Calculated properties

compound & space group & system & functional & total EPC strength & lab value \\
\hline
Nb3S4 & P63/m & spin-orbit: if heavy & linear response in r2SCAN & 0.79 & - \\
Sc3BN & R-3m & - & linear response in PBEsol & 0.30 & - \\
rock-salt HfN & Fm-3m & - & linear response in r2SCAN & 0.96 & - \\
Ti5ON4 & C2/m & - & linear response in r2SCAN & 0.79 & - \\
ErPd5As & P4/mmm & - & linear response in r2SCAN & 0.19 & - \\
ScO & Fm-3m & - & linear response in PBEsol & 1.03 & - \\
germanium triphosphide & R-3m & spin-orbit: if heavy & linear response in r2SCAN & 0.38 & - \\
MoRu3B8 & Pmm2 & spin-orbit: if heavy & linear response in r2SCAN & 0.30 & - \\
Ba3Bi4O12 & Im-3 & - & linear response in PBEsol & 0.47 & - \\
CaC6 & P63/mmc & spin-orbit: if heavy & linear response in r2SCAN & 0.86 & CaC6 (R-3m): electron–phonon coupling constant = 0.6 (by McMillan's formula, McMillan formula) \\
Zr4Pd5Sb5 & I-4 & - & linear response in PBEsol & 0.24 & - \\
ScTi3N3 & Cm & spin-orbit: if heavy & linear response in r2SCAN & 0.35 & - \\